Computed values

Formula, Space group, Functional, K0 [GPa], experimental value
C15 Cr₂Nb, -, AM05, 247, bulk modulus 229.4 GPa (experiment quoted from Chu et al. 1995)
layered perovskite Sr2RuO4, I4/mmm, HSEsol, 156, -
rhombohedral B₄C, -, r2SCANh, 238, "bulk modulus 234.9 GPa (ceramic, 298 K, ultrasonic)"
Nb, Im-3m, "PET-OMAD, Reuss's bound at 300 K, on a structure that the potential relaxed and DFT didn't", 145, "bulk modulus 170.3 GPa (bcc, polycrystal, 298 K)"